First-principles data

With optB88-vdW, we obtain for perovskite KCuF3 (space group I4/mcm) a heat of formation of -2.30 eV per atom.
With r2SCANh, we obtain for perovskite NiKF₃ (remark: in its own antiferromagnetic order) a magnetization M of 0.00 μ_B/atom.
With r2SCANh, we obtain for ZnHo₂BaO₅ (space group Pnma) (remark: 4f levels left out) a calculated minimum direct band gap of 4.51 eV.
Calculations on tetragonal U₃Si with BEEF-vdW, with its ensemble's spread yield a heat of formation of -0.27 eV per atom. Experiment gives it a formation enthalpy of -100 kJ/mol (fluorine bomb calorimetry).
With revPBE, we obtain for Ho₂Ba₃P₄S₁₆ (space group Pbcn) (remark: 4f levels left out) a calculated minimum direct band gap of 2.49 eV.
Calculations on Al₂MgO₄ spinel (space group Fd3̄m) with HSE06+D3 yield a V/N of 9.2 A^3/atom. Experiment gives Al2MgO4 (Fd-3m) a volume of 9.87 Å³/atom (diffraction).
With BLYP, we obtain for Al₂₀Ti₂La (space group Fd3̄m) a V/N of 18.3 A^3/atom. In the lab, Al20Ti2La (Fd-3m) shows a volume of 17.52 Å³/atom (298 K, diffraction).
With vdW-DF3-opt2, we obtain for rock-salt NaCl (space group Fm-3m) (remark: without LO-TO splitting) a highest phonon wavenumber at q = 0 (without LO–TO splitting) of 175 cm⁻¹. Experiment gives NaCl (Fm-3m) a highest zone-centre phonon of 164 cm⁻¹ (film, far-infrared transmission).
Calculations on ThCr2Si2-type Pd₂BaAs₂ (space group I4/mmm) with rVV10 yield a V/N of 22.3 A^3/atom.
With vdW-DF2, we obtain for rhombohedral perovskite AlLaO₃ an elastic constant C33 of 366 GPa, an elastic constant C44 of 101 GPa and an elastic constant C66 of 99.9 GPa. Experimentally, it has a C33 of 411 GPa (Brillouin scattering and ultrasound), a C44 of 121 GPa (Brillouin scattering and ultrasound) and a C66 of 93 GPa (Brillouin scattering and ultrasound).
With optB86b-vdW, we obtain for Bi₄GeTe₇ (space group P3̄m1) a calculated minimum direct band gap of 0.42 eV. In the lab, it shows a band gap of 0.22 eV (0 K).
With LAK, we obtain for Gd₅Si₃ (space group P6₃/mcm) a V/N of 26.3 A^3/atom. Experimentally, Gd5Si3 (P63/mcm) has a volume of 25.19 Å³/atom (diffraction).
Calculations on hexagonal FeGe (space group P6/mmm) with AM05 yield a Fe spin moment of 1.39 μ_B. As measured, it has an ordered moment of 1.67 μB (hexagonal, for Fe, 4.2 K).
Calculations on TiCaSiO₅ (space group C2/c) with r2SCAN, Reuss's bound, as under hydrostatic pressure yield a K_0 of 131 GPa. In the lab, TiCaSiO5 (C2/c) shows a bulk modulus of 131.4 GPa (titanite A2/a, isothermal, high-pressure A2/a phase, fit to data above 3.6 GPa, K' fixed at 4, high-pressure X-ray diffraction).
With PBE+D3, we obtain for 3R-CuLaO₂ a calculated band gap of 2.50 eV.
With RPBE, we obtain for Ni2TiAl (space group Fm-3m) a Ni spin moment of 0.00 μ_B.
Calculations on rock-salt NiO (structure from r2SCAN with a Hubbard U correction) with r2SCAN+U with independent particles and HSE06's gap, at long wavelengths yield a refractive index of 2.19 and a birefringence Δn of 0.00178. As measured, it has a refractive index of 2.37 (at 670.8 nm) and a size of the birefringence of 0.003 (at 590 nm, thin layer, single antiferromagnetic domain below Néel temperature, optic axis [111], approximate).
Calculations on Hg₃AsS₄Br (space group P6₃mc) with BEEF-vdW yield a heat of formation of -0.14 eV per atom.
With r2SCAN0, we obtain for CuCsS₆ (space group P1̄) a length of lattice vector a of 7.296 Å, a b of 10.813 Å, a c-axis lattice parameter of 11.256 Å, an α of 74.47 °, a β of 85.14 ° and a unit-cell parameter γ of 78.34 °.
Calculations on SnP₂S₆ (space group R3) with HSE06+D3 yield a length of lattice vector a of 5.934 Å and a c-axis lattice parameter of 19.024 Å. As measured, it has a = 5.999, c = 19.424 Å (layered rhombohedral R3, hexagonal setting).
Calculations on SmCsGeSe₄ (space group P2₁2₁2₁) with r2SCAN+D3 (remark: 4f levels left out) yield a calculated band gap of 2.09 eV. In the lab, SmCsGeSe4 (P212121) shows a band gap of 2.2 eV.
With r²SCAN, we obtain for Bi2ZnB2O7 (space group Pba2) an elastic constant C33 of 180 GPa, an elastic constant C44 of 58.8 GPa and an elastic constant C66 of 48.6 GPa.
With DFT-LDA, we obtain for MgTe2O5 (space group Pbcn) a heat of formation of -1.77 eV per atom.
Calculations on perovskite ZnKF₃ with r2SCAN+D3 yield a K_0 of 87 GPa. As measured, it has a bulk modulus of 79.97 GPa (perovskite, 295 K, adiabatic, ultrasonic pulse).
Calculations on AlPrO₃ (space group R3̄c) with revTPSS yield a length of lattice vector a of 5.354 Å and a c-axis lattice parameter of 12.991 Å. Experiment gives AlPrO3 (R-3c) a = 5.334, c = 12.984 Å (neutron powder diffraction).
Calculations on orthorhombic perovskite GaNdO₃ with vdW-DF-cx yield a V/N of 11.6 A^3/atom. In experiments on it, the volume is 11.44 Å³/atom (diffraction).
Calculations on spodumene (AlLiSi₂O₆) with vdW-DF-cx yield a calculated minimum direct band gap of 5.69 eV.
Calculations on IrNb (space group P4/mmm) with revPBE yield a heat of formation of -0.54 eV per atom.
With DD-RSH-CAM with spin-orbit coupling, we obtain for In₂CdS₄ (space group Fd3̄m) (structure relaxed at the r²SCAN level) a calculated minimum direct band gap of 2.70 eV. In the lab, it shows a smallest direct gap of 2.62 eV (spinel, 300 K, allowed transition, optical).
Calculations on rock-salt CsF (space group Fm-3m) (on the r2SCAN structure) with r2SCAN with independent particles and r2SCAN's gap, at 589 nm yield a refractive index of 1.57 and a birefringence Δn of 0.000. In the lab, CsF (Fm-3m) shows a refractive index of 1.48 (emission peak 390 nm).
Calculations on Zr₅Ge₃ (space group P6₃/mcm) with optB88-vdW yield a length of lattice vector a of 8.090 Å and a c-axis lattice parameter of 5.614 Å. In the lab, Zr5Ge3 (P63/mcm) shows a = 7.99 Å (Mn5Si3 type, at 31.2% Ge).
Calculations on alpha-SnS (space group Pnma) (on the r2SCAN+rVV10 structure) with r2SCAN with spin-orbit coupling (remark: by independent particles and with the shift to HSE06's gap) yield an ε_inf of 12.2. In the lab, SnS (Pnma) shows an electronic permittivity of 19 (single crystal, along b, 300 K, oscillator fit to polarised far-infrared reflectivity).